{"formula": "2H-SnS2", "xc": "GLLB-SC", "calculated minimum direct energy gap [eV]": 2.866, "measured": "smallest direct gap 2.88 eV (CdI2 type (C6), direct transition, optical absorption)"}
{"formula": "Mg4ZrN4", "sg": "No. 215", "case": "(001)-plane biaxial strain: +0.5%", "xc": "GW (G0W0 from PBEsol)", "calculated minimum direct energy gap [eV]": 3.657}
{"formula": "Al5InAs6", "sg": "No. 8", "case": "at the lattice parameters of InGa5As6", "xc": "r2SCAN meta-GGA", "calculated minimum direct energy gap [eV]": 2.014}
{"formula": "ordered Si0.5Ge0.5", "sg": "No. 156", "case": "(0001)-plane biaxial strain: -0.75%", "xc": "GW (G0W0 from PBEsol)", "calculated minimum direct energy gap [eV]": 1.728}
{"formula": "BiSbS3", "sg": "No. 12", "xc": "HSEsol", "calculated minimum direct energy gap [eV]": 1.032}
{"formula": "ZrO2", "sg": "No. 137", "xc": "GW (G0W0 from LDA)", "calculated minimum direct energy gap [eV]": 5.854, "measured": "ZrO2 (tetragonal, P42/nmc): smallest direct gap 5.87 eV (film, nanostructure, 5 nm layers in Al2O3 nanolaminate, Al2O3 absorption subtracted, optical transmission and reflection)"}
{"formula": "CaF2", "sg": "Fm-3m", "case": "+1% biaxial strain in the (001) plane", "xc": "WC", "calculated minimum direct energy gap [eV]": 7.413, "measured": "unstrained CaF2 (fluorite, Fm-3m): smallest direct gap 11.7 eV (single crystal, Γ15-Γ1 interband transition, above exciton peak, reflection spectra)"}
{"formula": "TiO2", "sg": "P3221", "case": "-1.6% biaxial strain in the (0001) plane", "xc": "PBE+D2", "calculated minimum direct energy gap [eV]": 3.534, "measured": "unstrained TiO2 (anatase, I41/amd): smallest direct gap 3.98 eV (experiment quoted from earlier work)"}
{"formula": "PbCdSe2", "sg": "No. 156", "xc": "TPSS", "calculated minimum direct energy gap [eV]": 1.667}
{"formula": "OsSnO", "sg": "Pmn21", "xc": "HSE06@PBE", "remark": "doubtful: the step to a band edge, which was taken from another method's bands, may not hold here", "calculated minimum direct energy gap [eV]": 1.404}
{"formula": "ordered AlSe0.25S0.75", "sg": "No. 156", "xc": "GW (G0W0 from PBE)", "calculated minimum direct energy gap [eV]": 3.322}
{"formula": "NaTlSb2Se4", "sg": "No. 12", "case": "+2% [001] uniaxial strain, lateral dimensions fixed", "xc": "GGA-PBE", "calculated minimum direct energy gap [eV]": 0.646}